Simulation summary

Crystal; Space group; System; Method; Remark; Result; experimental value
BaNiSO; Cmcm; -; HSE06; -; density of states within about 0.4 eV of the Fermi level 0.285 states/eV per atom; -
CaSn2Se3; I4/mmm; -; optB88-vdW; -; volume 27.4 Å³/atom; -
magnesium metagermanate ilmenite; -; -; r2SCAN; -; static permittivity 10.2; MgGeO3 (Pbca): static permittivity = 6.8 (polycrystal, microwave dielectric measurement)
CoPt3; C2/m; +2.4% biaxial strain in the (001) plane; PET-OMat-S (machine-learned potential); -; lowest optical phonon at the zone centre (negative if imaginary) 77.14 cm⁻¹; -
NiAs-type magnesium selenide; P63/mmc; +3% biaxial strain in the (0001) plane, other dimensions held; vdW-DF-C09; -; "energy relative to the unstrained cell 17.02 meV/atom; mean in-plane stress, positive in tension 4.147 GPa"; -
GaAsS3Se; P1; -; LDA; doubtful; hole mass (harmonic mean over directions) 0.907 m_e; -
In4S4TeSe; Imm2; -; AK13; doubtful; hole mass (harmonic mean over directions) 7.036 m_e; -
Al3GaP2AsSb; Pmm2; -; r2SCAN; -; "highest zone-centre vibration of the computed cell 405.8 cm⁻¹; energy of mixing from Ga4P2AsSb and Al4P2AsSb in the Pmm2 structure 11.94 meV/atom"; -
BaHSCl; P63mc; -; HSE06; -; theoretical band gap 4.76 eV; -
MnCoNiCd; F-43m; -; PET-OMat-S (machine-learned potential); without LO-TO splitting; top optical phonon 231 cm-1; -
L12 NbRu3; -; -; HISS; -; theoretical band gap 0.00 eV; NbRu3 (phase not stated): band gap = 0 eV (a metal, no gap)
Ca2Sc6O; Fm-3m; -; PBEsol; -; Poisson's ratio (Hill average) 0.326; -
K2Ca2BiAs; P4mm; -; LDA; without LO-TO splitting; top optical phonon 219 cm-1; -
LiCo2Si; Fm-3m; -; r²SCAN-L; -; volume 10.0 Å³/atom; -
tetragonal barium titanate; P4mm; -; SOGGA; -; volume 12.5 Å³/atom; volume = 12.85 Å³/atom (diffraction)
TiNbRu3Ga; Amm2; +3% uniaxial strain along [001]; PET-OMat-S (machine-learned potential); without LO-TO splitting; top optical phonon 253 cm-1; -